At the r2SCAN level, vacancy-ordered double perovskite cesium hafnium iodide shows a volume of 45.7 Å^3/atom. In the lab, Cs2HfI6 (Fm-3m) shows a volume of 43.46 Å³/atom (diffraction).
According to r2SCAN, DyAu2Si2 [I4/mmm] has a volume of 18.3 Å^3/atom. Experimentally, it has a volume of 18.06 Å³/atom (diffraction).
At the PBEsol level, ScTiN2 [R-3m] shows a volume of 10.1 Å^3/atom.
At the r2SCAN+rVV10 level, ScZr2In [P4/mmm, No. 123] shows a volume of 22.2 Å^3/atom.
According to r2SCAN, YSc2Rh [Pnma, No. 62] has a volume of 23.3 Å^3/atom.
According to r2SCAN+rVV10, Pb2Sb2Te5 [P-3m1, No. 164] has a volume of 33.5 Å^3/atom.
According to HSE06, Ni3O2(BO3) [Pbam, No. 55] has a volume of 9.0 Å^3/atom.
According to r2SCAN, FeCo3B4 [Pm] has a volume of 7.7 Å^3/atom.
At the r2SCAN+rVV10 level, rock-salt neodymium monotelluride shows a volume of 31.7 Å^3/atom. When it is measured, the volume is 30.69 Å³/atom (diffraction).
At the r2SCAN level, LiPd2Cu5 [Pbam] shows a volume of 12.4 Å^3/atom.
At the r2SCAN+rVV10 level, KY2CuS4 [Cmcm, No. 63] shows a volume of 22.4 Å^3/atom. Experimentally, KY2CuS4 (Cmcm) has a volume of 22.50 Å³/atom (diffraction).
At the r2SCAN level, MnFeGa2 [Pmmm, No. 47] shows a volume of 13.5 Å^3/atom.
According to HSE06, Ba15CdHf4Ti12O48 [Cm, No. 8] has a volume of 13.3 Å^3/atom.
According to r2SCAN, Sc3Se2S [Immm, No. 71] has a volume of 19.5 Å^3/atom.
At the r2SCAN level, Ag5Sn2 [C2/m, No. 12] shows a volume of 19.9 Å^3/atom.
According to r2SCAN, Ti2MoGe2 [P4/mbm] has a volume of 15.6 Å^3/atom.
At the r2SCAN level, Li3TlCl6 [R3, No. 146] shows a volume of 21.2 Å^3/atom.
According to r2SCAN, BaSbO3 [R-3, No. 148] has a volume of 15.3 Å^3/atom.
At the HSE06+D3 level, Li2SnSiS4 [I-42m, No. 121] shows a volume of 18.7 Å^3/atom.
According to r2SCAN, LuRuO4 [P21/c] has a volume of 12.1 Å^3/atom.
According to r2SCAN+rVV10, CaPbTe2 [I41/amd] has a volume of 33.4 Å^3/atom.
At the HSEsol level, Ba7ZnAs16S32 [P1] shows a volume of 25.8 Å^3/atom.
According to r2SCAN, Mg2HgZnSe4 [I-42m, No. 121] has a volume of 26.0 Å^3/atom.
According to r2SCAN, Hf3Ge2 [P4/mbm, No. 127] has a volume of 18.7 Å^3/atom.
At the r2SCAN level, Ra3V4O13 [C2/c, No. 15] shows a volume of 17.7 Å^3/atom.
According to r2SCAN+rVV10, SbTe [P-3m1, No. 164] has a volume of 32.4 Å^3/atom.
According to HSE06, Cd4Ta2O9 [P-3c1] has a volume of 13.0 Å^3/atom.
According to HSE06, CuNiV4O12 [C2] has a volume of 13.2 Å^3/atom.
At the r2SCAN level, SrIn3 [P6_3/mmc, No. 194] shows a volume of 28.9 Å^3/atom.
At the r2SCAN+rVV10 level, Rh2Zr4Te13 [C2/m] shows a volume of 29.6 Å^3/atom.
According to r2SCAN+rVV10, InSn2Bi [Pmmn, No. 59] has a volume of 28.1 Å^3/atom.
According to r2SCAN+U, Sr2CdWO6 [P21/c] has a volume of 13.7 Å^3/atom.